Compound	Symmetry	System	experiment	Method	Remark	Result
In1 O4 W1	P3̄m1, #164	-1% isotropic strain within the (101̄0) plane	-	PET-OMat-S (machine-learned potential)	-	average volume per atom 19.1 Å³ per atom
O6 Y2 Zn3	R3m, #160	-	-	DFT (r2SCAN)	-	formation energy -2.52 eV per atom
cubic perovskite BaNbO₃	Pm3̄m, #221	+1% isotropic strain within the (111) plane	unstrained BaNbO3 (Pm-3m): volume 13.18 Å³/atom (diffraction)	DFT (r2SCAN)	-	average volume per atom 13.9 Å³ per atom
Ga3 In3 P1 Sb5	Pm, #6	under uniaxial strain of +0.8% in the [001] direction	-	DFT (r2SCAN)	doubtful: the gap is so narrow that the bands may be crossed or inverted	calculated E_gap 0.04 eV
B-type gadolinium oxide	-	-	optical gap 5.1 eV (roughly, at an unstated temperature, by electron energy-loss spectroscopy, on a thinned polycrystal)	hybrid DFT (HSE06)	-	calculated E_gap 5.13 eV
Fe1 Ge4 Sc2 Sn2	I4/mmm, #139	-	-	DFT (r2SCAN)	-	lowest optical phonon frequency at Γ (imaginary shown as negative) 35.82 1/cm
Fe6 Ga1 Ge1	P4/mmm, #123	-	-	r2SCAN+SOC	-	mean density of states in a window of roughly ±0.2 eV centred on EF 0.421 states/eV per atom; maximum site-projected spin moment 2.547 μ_B; largest single-atom μ_orb (magnitude) 0.050 μ_B
SiO2	P212121	+2% biaxial strain in the (010) plane	unstrained SiO2 (P42/mnm): optical gap 8.75 eV (single crystal, 290 K, optical absorption threshold)	TPSSh	-	calculated smallest direct gap 7.016 eV
MgGeSbAs	P1	-	-	hybrid DFT (HSE06)	-	calculated E_gap 0.00 eV
Hf3NbCN2	Imm2	+1% uniaxial strain along [001]	-	SOGGA11	-	mean density of states in a window of roughly ±0.2 eV centred on EF 0.413 states/eV per atom; E_strained − E_unstrained 1.351 meV/atom; longitudinal stress in uniaxial tension (+) or compression (−) 3.615 GPa
Rh1 Ru5	C2/m, #12	-	-	hybrid DFT (HSE06)	-	mean density of states in a window of roughly ±0.4 eV centred on EF 0.702 states/eV per atom
Mo1 Pd1 Ti2	P4/mmm, #123	-	-	DFT (r2SCAN)	-	c44 33.28 GPa; Poisson's ratio νH in the Hill approximation 0.374; aggregate compressional wave velocity VP 5.471 km s⁻¹; polycrystalline transverse sound velocity 2.458 km s⁻¹; θD from elastic constants 330.1 K